[PBE] HfSc3N4 (space group Pm-3m) (remark: without LO-TO splitting): highest Γ-point phonon frequency = 534 cm-1
[PBEsol] NaSbTe2 (space group R-3m) (remark: without LO-TO splitting): highest Γ-point phonon frequency = 164 cm-1
[PBEsol] trigonal Ba1 Ge1 H1 Sc1 (space group P3m1, #156), constrained to the BaAlGeH lattice (remark: without LO-TO splitting): highest Γ-point phonon frequency = 1055 cm-1
[PBE] tetragonal Be2 Pt1 Ru1 (space group P4/mmm, #123), external pressure of 6 GPa (remark: doubtful; without LO-TO splitting): highest Γ-point phonon frequency = 970 cm-1
[CHGNet 0.3.0 (machine-learned potential)] orthorhombic Ge1 Si7 (space group Amm2, #38), ε_[001] = -0.5%, uniaxial (remark: without LO-TO splitting): highest Γ-point phonon frequency = 396 cm-1
[CHGNet 0.3.0 (machine-learned potential)] rhombohedral Cr1 In6 O12 (space group R-3, #148) (remark: without LO-TO splitting): highest Γ-point phonon frequency = 550 cm-1
[EAM (force field)] Pd2AgCu (space group Fm-3m) (remark: without LO-TO splitting): highest Γ-point phonon frequency = 186 cm-1
[RPBE] cubic double perovskite Ba2YNbO6, constrained to the Ba2ScNbO6 lattice (remark: without LO-TO splitting): highest Γ-point phonon frequency = 842 cm-1; vs experimental value: unstrained Ba2YNbO6 (Fm-3m): highest zone-centre phonon = 806 cm⁻¹ (powder, Raman)